DFT results

Q: What does B3PW91 give for ZrMnCoGe [F-43m]?
A: The calculated direct gap Eg,dir is 1.791 eV.

Q: What does HSE06 give for ilmenite-type CaSnO3 (-1% uniaxial strain along [11-20])?
A: The calculated energy band gap is 4.88 eV.
As measured, unstrained CaSnO3 (R-3) has a band gap of 4.4 eV (powder, optical absorption).